Simulation summary

rhombohedral barium tin oxide (#148) / hybrid DFT (HSE06) / theoretical minimum direct band gap: 4.907 eV; vs experiment: BaSnO3 (cubic perovskite, Pm-3m): smallest direct gap = 3.1 eV (single crystal, optical transmission)